| Crystal | Space group | System | Functional | Remark | Mean atomic volume [Å3/atom] | measured |
|---|---|---|---|---|---|---|
| ordered GaP0.6As0.4 | C2 | - | HSE06 | - | 21.4 | - |
| Au2Nb3Ti3 | R32 | - | r2SCAN | - | 17.1 | - |
| FeI4 | I-42m | - | r2SCAN+D3(BJ) | - | 38.2 | - |
| ordered Hf0.25Ti0.75O2 | Cm | (001) plane strained biaxially by -1% | PBEsol | - | 11.9 | - |
| PuCaO4 | R-3m | - | r2SCAN | - | 12.6 | - |
| Li2IrCd | I4/mmm | - | LDA | - | 13.7 | - |
| Pt4MgEu3 | P4/mmm | - | PBEsol | - | 20.2 | - |
| IrCo5Ni | Cmmm | - | r2SCAN | doubtful | 11.4 | - |
| RuLi2Br6 | R-3 | - | rev-vdW-DF2 | - | 24.3 | - |
| CdNaTlS2 | P2/c | - | PET-MAD-S 1.6 (machine-learned potential) | - | 30.7 | - |
| Ba2MgZnAs4 | I-4m2 | - | mBEEF | - | 25.9 | - |
| Zn6CuRuSr2 | C2/m | - | PET-OMat-S (machine-learned potential) | - | 21.3 | - |
| Ti2Sr2O5 | Pmmm | - | PBEsol | - | 13.1 | - |
| RhTi2 | I4/mmm | - | HSE06 | - | 15.1 | - |
| CuCoRhTi | F-43m | - | r2SCAN | - | 12.9 | - |
| AgRu5Nb4 | C2/m | - | r2SCAN | - | 15.8 | - |
| InFeLa3S7 | P63 | - | PBEsol | not the ground state | 22.6 | volume = 23.27 Å³/atom (173 K, diffraction) |
| ZrAs2O6F2 | P-3m1 | +2.4% uniaxial strain parallel to [0001] | SevenNet-0+D3(BJ) (machine-learned potential) | - | 16.0 | - |
| PbMg2F6 | P-31m | - | r2SCAN | - | 13.8 | - |
| CuNCO | Cm | +1.2% uniaxial strain parallel to [010] | PBEsol | - | 13.6 | - |
| wurtzite CdO | - | input structure: wurtzite (B4) | r2SCAN | - | 16.5 | CdO (Fm-3m): volume = 12.94 Å³/atom (diffraction) |
| In3GaPAs3 | P3m1 | -1.5% biaxial strain in the (0001) plane | rMS-RPBEl | - | 26.4 | - |
| ordered PbSe0.4Te0.6 | Immm | - | r2SCAN | - | 32.7 | - |
| C3Si7 | Cm | (001) plane strained biaxially by +0.8% | MEAM (force field) | - | 14.3 | - |
| Ag2TeCl6 | R3 | R3 order with 33% unlike pairs | PET-OMAD-S+D3(BJ) (machine-learned potential) | doubtful: a label or description may not fit the structure that was computed | 24.3 | - |
| Cs2PoI6 | Fm-3m | (110) plane strained biaxially by +1.5% | optB88-vdW | - | 48.7 | unstrained Cs2PoI6 (Fm-3m): volume = 45.52 Å³/atom (diffraction) |
| IrCrTe | Cmcm | pressure: 6 GPa | r2SCAN+D3(BJ) | - | 18.3 | - |
| LuScSi | I4/mmm | -2% biaxial strain in the (001) plane | r2SCAN | - | 21.1 | - |
| Ti3C2O | C2/m | - | HSE12s | - | 9.8 | - |
| Pt7Hf | I4/mmm | - | PBEsol | - | 15.4 | - |
| Zn2GeO4 | I-42d | - | PBEsol | - | 12.0 | Zn2GeO4 (R-3): volume = 13.41 Å³/atom (diffraction) |
| ZrSnSi2O8 | I-4 | - | PBEsol | - | 9.8 | - |